Simulation summary

monoclinic InGaBAlP₄ (No. 6) (uniaxial strain ∥ [001]: -2.4%) was studied in HSE (remark: without LO-TO splitting), where its highest zone-center phonon frequency equals 663 cm⁻¹.

Cs3Cl2Br (P-3m1) was studied in r²SCAN (remark: without LO-TO splitting), where its highest zone-center phonon frequency equals 137 cm⁻¹.

hexagonal NbCoGe (No. 186) was studied in HSE (remark: without LO-TO splitting), where its highest zone-center phonon frequency equals 316 cm⁻¹.

Within GGA-PBEsol, monoclinic Cs₅HBr₃F (No. 8) (remark: without LO-TO splitting) is found to have a highest zone-center phonon frequency of 513 cm⁻¹.

Within GGA-PBEsol, cubic Pd₃In (No. 221) (uniaxial strain ∥ [001]: -1%) (remark: without LO-TO splitting) is found to have a highest zone-center phonon frequency of 206 cm⁻¹.

Measurements on P (orthorhombic A17 black phosphorus, Cmce) at ambient pressure find a highest zone-centre phonon of 467 cm⁻¹ (Raman). Within PET-MAD-S 1.6+D3(BJ) (machine-learned potential), white P (No. 2) (0.5 GPa) (remark: without LO-TO splitting) is found to have a highest zone-center phonon frequency of 623 cm⁻¹.

Within GGA-PBEsol, monoclinic SrSnHgO₂Br₂ (No. 8) (in the unit cell of SrSnHgO₂Cl₂) (remark: without LO-TO splitting) is found to have a highest zone-center phonon frequency of 549 cm⁻¹.

Within GGA-PBEsol, orthorhombic NaBO₂ (No. 36) (remark: without LO-TO splitting) is found to have a highest zone-center phonon frequency of 1441 cm⁻¹.

tetragonal PtPd₂Cd (No. 123) was studied in r²SCAN (remark: without LO-TO splitting), where its highest zone-center phonon frequency equals 198 cm⁻¹.

Y2AgGe (Amm2) was studied in HSE (remark: without LO-TO splitting), where its highest zone-center phonon frequency equals 180 cm⁻¹.

Within GGA-PBEsol, hexagonal Ga₅C₃N (No. 186) (in the unit cell of Al₅C₃N) (remark: without LO-TO splitting) is found to have a highest zone-center phonon frequency of 793 cm⁻¹.

orthorhombic SnCGeSi₅ (No. 25) ([001], [010] shear strain component = +2.25%) was studied in PET-MAD-S 1.6 (machine-learned potential) (remark: without LO-TO splitting), where its highest zone-center phonon frequency equals 668 cm⁻¹.